Simulation summary

According to DD-PBE0, monoclinic Y2SeS2 (C2/c, #15) has a computed band gap of 2.50 eV.
At the vdW-DF level, chalcopyrite CuBS2 shows a computed band gap of 2.04 eV. In the lab, it shows an optical gap of 3.61 eV (at an unstated temperature, by diffuse reflectance, on a powder).